Simulation summary

orthorhombic Mg2Pb3Se3S2 (Imm2, No. 44), [100] axis strained uniaxially by -0.75%
functional: DFT (PBEsol)
mean atomic volume: 24.2 A^3/atom

monoclinic ordered SnS1.5Se0.5 (C2/m, No. 12)
functional: rev-vdW-DF2
mean atomic volume: 24.4 A^3/atom

trigonal intermetallic Ag4In3Sn3 (P3m1, No. 156)
functional: MS2
density of states within about 0.2 eV of the Fermi energy: 0.336 states/eV per atom

rhombohedral Sb4SSe3Te2 (R3m, No. 160)
functional: vdW-DF-cx
calculated band-gap energy: 0.39 eV

rhombohedral Ba3SeO6 (R-3, No. 148)
functional: r2SCAN meta-GGA
electron band mass: 0.61 m_0

monoclinic intermetallic Ni10HgAu (C2/m, No. 12), applied [010]–[100] shear of +4.5%
functional: DFT (PBEsol)
total magnetic moment per atom: 0.41 μB/atom

monoclinic Mg4MnCd3S4Te4 (Cm, No. 8), [010] axis strained uniaxially by +4.5%
functional: MACE-MPA-0+D3(BJ) (machine-learned potential)
E_strain: 7.023 meV/atom
σ_uniaxial (tensile > 0): 1.736 GPa

monoclinic CoVRhSe4 (cobalt vanadium rhodium selenide) (Cm, No. 8)
functional: r2SCAN meta-GGA
average distance from the V site to its 9 nearest neighbors: 2.696 Å

tetragonal NaIn3P2Te2 (P-4m2, No. 115), using the AgIn3P2Te2 cell parameters
functional: HSE06 hybrid DFT
calculated smallest direct gap: 1.678 eV

rhombohedral ZrSi4C5 (R3m, No. 160), using the TiSi4C5 cell parameters
functional: DFT (PBEsol)
calculated band-gap energy: 0.66 eV

monoclinic intermetallic InNi3Sn3 (Cm, No. 8)
functional: HSE06 hybrid DFT
density of states within about 0.2 eV of the Fermi energy: 0.352 states/eV per atom

Ge3P4 (P-43m)
functional: OFR2
calculated smallest direct gap: 0.340 eV

rhombohedral Ag2TeCl6 (R-3, No. 148), under biaxial strain of +0.5% in the (11-20) plane
functional: r²SCAN+D3(BJ)
unit-cell edge length c: 17.13 Å
theoretical density: 4.088 g/cm3
average nearest-neighbor distance: 2.580 Å
minimum distance from Cl to its nearest neighbors: 2.560 Å
distance from chlorine to the furthest atom in its first coordination sphere: 2.922 Å
strain perpendicular to the (11-20) plane: -0.398 %

monoclinic Pr2Ru2Al2C (praseodymium ruthenium aluminum carbide) (C2/m, No. 12)
functional: DFT (PBEsol)
mean atomic volume: 18.4 A^3/atom

rhombohedral Na2TaBiSe6 (sodium tantalum bismuth selenide) (R-3, No. 148)
functional: PET-OMat-S (machine-learned potential)
remark: doubtful: it relaxed to a cell whose proportions differ from the given one's by over 8%
mean atomic volume: 27.3 A^3/atom

triclinic C18H10Cl2O2S2 (P-1, No. 2), at 1 GPa
functional: HSE06+D3
mean atomic volume: 10.7 A^3/atom
measured: C18H10Cl2O2S2 (P-1) at ambient pressure: volume 11.20 Å³/atom (130 K, diffraction)

monoclinic NiTlTe (nickel thallium telluride) (C2/m, No. 12)
functional: HSE06 hybrid DFT
mean atomic volume: 25.8 A^3/atom

Zn2AuGaSe4 (I-42m)
functional: r2SCAN meta-GGA
E_f: -0.61 eV atom⁻¹

tetragonal Ta4Os2NiPdSn4 (I-4, No. 82), under biaxial strain of +1.5% in the (001) plane
functional: HSE06 hybrid DFT
electron band mass: 0.65 m_0

cubic intermetallic CaYCu4 (F-43m, No. 216)
functional: r2SCAN meta-GGA
minimum optical phonon frequency ω_min at the Γ point (imaginary modes negative): 87.54 1/cm

tetragonal PaAsSe (P4/nmm, No. 129)
functional: WC
density of states within about 0.2 eV of the Fermi energy: 1.558 states/eV per atom
largest local magnetic moment (spin contribution): 0.272 μB

cubic intermetallic Ir2VAl (Fm-3m, No. 225)
functional: r²SCAN+SOC
density of states within about 0.2 eV of the Fermi energy: 0.930 states/eV per atom
largest local magnetic moment (spin contribution): 1.565 μB
maximum absolute local orbital moment: 0.046 μB

rhombohedral Cu2MoCl6 (copper molybdenum chloride) (R3, No. 146)
functional: r²SCAN+D3(BJ)
total magnetic moment per atom: 0.22 μB/atom

monoclinic Ag4Zn2TiGeTe8 (C2, No. 5)
functional: SevenNet-0 (machine-learned potential)
mean atomic volume: 31.7 A^3/atom

TiTa15 (Pm-3m)
functional: PET-OMat-S (machine-learned potential)
minimum optical phonon frequency ω_min at the Γ point (imaginary modes negative): 71.86 1/cm

tetragonal intermetallic Sc5Ag4Al (P4/mmm, No. 123), under biaxial strain of +0.75% in the (100) plane
functional: PET-OMat-S (machine-learned potential)
mean atomic volume: 20.2 A^3/atom

rhombohedral FeInF6 (iron indium fluoride) (R-3m, No. 166)
functional: DFT (PBEsol)
remark: not the ground state
E_f: -1.95 eV atom⁻¹

orthorhombic intermetallic CdNi5 (Cmmm, No. 65)
functional: r2SCAN meta-GGA
total magnetic moment per atom: 0.47 μB/atom

monoclinic SOI2 (P21/m, No. 11), using the SOBr2 cell parameters
functional: RS-DDH
calculated band-gap energy: 1.38 eV

trigonal MgZn5SeTe5 (P3m1, No. 156)
functional: PET-OMat-S (machine-learned potential)
E_f: -0.60 eV atom⁻¹

monoclinic In4CuO7 (indium copper oxide) (C2/m, No. 12)
functional: r²SCAN+SOC
density of states within about 0.4 eV of the Fermi energy: 0.080 states/eV per atom

orthorhombic Ta5VCoSb (tantalum vanadium cobalt antimonide) (Pmm2, No. 25)
functional: SevenNet-l3i5 (machine-learned potential)
bulk modulus: 192 GPa